DFT results

CdMgS<sub>2</sub>Se<sub>4</sub>Zn<sub>4</sub> (P1) | DFT (PBEsol) | energy of formation: -0.78 eV/atom
PtSe2Br2 (C2/m), sheet, 1 layer | rVV10 | energy of formation: -0.38 eV/atom
FGaS (P3m1), nanosheet, layer number N = 1 | r2SCAN meta-GGA (remark: doubtful: it includes the strain energy of another functional's geometry) | energy of formation: -1.53 eV/atom
La3Cu4P4O2 (I4/mmm) | MACE-MPA-0 (machine-learned potential) | energy of formation: -1.47 eV/atom
As<sub>4</sub>Cu<sub>2</sub>Mg<sub>2</sub>Sr<sub>3</sub> (P-3m1) | rSCAN (remark: doubtful: it includes the strain energy of another functional's geometry) | energy of formation: -1.03 eV/atom
I<sub>2</sub>KTl (R-3m) | MACE-MPA-0 (machine-learned potential) | energy of formation: -1.21 eV/atom
Ti3Cu2Al4 (C2/m) | r²SCAN+rVV10 | energy of formation: -0.38 eV/atom
Ag<sub>2</sub>InMg<sub>2</sub> (P4/mbm) | BLYP (remark: doubtful: it includes the strain energy of another functional's geometry) | energy of formation: -0.17 eV/atom
BeSiP2 (Pmn21) | HSE06 hybrid DFT | energy of formation: -0.37 eV/atom
B<sub>2</sub>NiRh<sub>3</sub> (C2/m) | DFT (PBEsol) | energy of formation: -0.28 eV/atom
AsMg<sub>4</sub>NSb (Cmcm) | r²SCAN+D4 (remark: doubtful: it includes the strain energy of another functional's geometry) | energy of formation: -0.67 eV/atom
BrCl<sub>6</sub>Cs<sub>2</sub>Cu (I4/mmm) | SG4 (remark: doubtful: it includes the strain energy of another functional's geometry) | energy of formation: -1.02 eV/atom
NOZr<sub>3</sub> (R3c) | BLYP (remark: doubtful: it includes the strain energy of another functional's geometry) | energy of formation: -1.89 eV/atom
Ba7CaPb16 (Pm) | PET-MAD-S 1.6 (machine-learned potential) | energy of formation: -0.59 eV/atom
MoN<sub>4</sub>TaW<sub>2</sub> (P-6m2) | DFT (PBEsol) | energy of formation: -0.65 eV/atom
Cu<sub>3</sub>S<sub>4</sub>Sb (P-43m) | AM05 (remark: doubtful: it includes the strain energy of another functional's geometry) | energy of formation: -0.18 eV/atom; vs measured: Cu3S4Sb (I-42m): formation enthalpy = -248 kJ/mol (powder, 298 K, EMF)